Calculated properties

| Crystal | Symmetry | System | Functional | Remark | Result | experiment |
|---|---|---|---|---|---|---|
| hexagonal lanthanum trichloride | - | - | DFT-r2SCAN | - | lattice constant a 7.546 Å; lattice constant c 4.380 Å | a = 7.478, c = 4.375 Å |
| TaNbAs4 | Cm | (010) surface, 6.7 Å film | DFT-HSE06 | doubtful | work function 4.75 eV | - |
| SnPtS4 | - | sheet | r2SCAN+rVV10 | - | electron affinity 4.96 eV | - |
| Y3InP2N2 | P4/mmm, #123 | - | SCAN | doubtful: it includes the strain energy of another functional's geometry | energy of mixing from Y3InN4 and Y3InP4 in the Pm-3m structure 329.1 meV/atom | - |
| ordered HfS1.5Se0.5 | P3m1, #156 | neutral V_{Se}, 24 atoms/cell | PBE+D3(BJ) | doubtful: the moment doesn't fit the electron count, so bands are partly filled on this k-mesh | net spin moment of the cell 0.676 μB; largest spin moment on one atom 0.096 μB | - |
| Na3Hg | I4/mmm | Lu substituting for Na (next to 4 Hg and 4 Na), 1 in 24 | SevenNet-0 (machine-learned potential) | - | substitution energy 0.67 eV | - |
| hexagonal niobium disilicide(0001) surface | - | d_slab = 6.6 Å | vdW-DF-C09 | doubtful: it includes the strain energy of another functional's geometry | surface energy 2.72 J/m2 | - |
| Y3LuHf8Zr4 | P-6m2 | - | DFT-PBEsol | - | volume 23.4 Å³/atom | - |
| Sc2CO | R-3m, #166 | - | SCAN | - | density of states within about 0.4 eV of the Fermi level 0.077 states/eV per atom | - |
| monoclinic indium(II) selenide | - | sheet, 2-layer slab | PBE+D3(BJ) | - | computed smallest direct gap 1.681 eV | bulk InSe (rhombohedral, R3m): smallest direct gap = 1.35 eV |
| NbW2 | Fmmm | (010) surface, 11.4 Å film | MACE-MPA-0 (machine-learned potential) | - | surface energy 2.99 J/m2 | - |
| BaSr2Hf3O9 | P4/mmm, #123 | F_{O} (site 2 of 4), substituted fraction x = 1/18 | RPBE | doubtful: it includes the strain energy of another functional's geometry | substitution energy 1.31 eV | - |
| GeSi2N4 | Imma, #74 | O_{N} (next to 1 Ge and 3 Si), substituted fraction x = 1/16 | DFT-r2SCAN | - | computed widest gap near the Fermi level 2.340 eV; computed gap between filled and empty levels 0.000 eV | - |
| iron monosulfide | P4/nmm, #129 | sheet, 5-layer slab | PBE+D3(BJ) | doubtful | mean distance to the nearest neighbour 2.157 Å; height between the outermost atoms 21.99 Å; mean spacing of the layers 4.887 Å | - |
| ordered W0.5Mo0.5O3 | P4mm, #99 | N_{O} (next to 1 Mo), substituted fraction x = 1/24 | DFT-PBEsol | - | lattice constant a 5.320 Å; lattice constant c 3.955 Å; mean distance from the doped site to its nearest neighbour 1.711 Å; change in volume per atom 0.362 % | - |
| ordered WGe0.5Si1.5(0 1 0) surface | Amm2, #38 | d_slab = 9.1 Å | DFT-PBEsol | - | surface energy 2.35 J/m2 | - |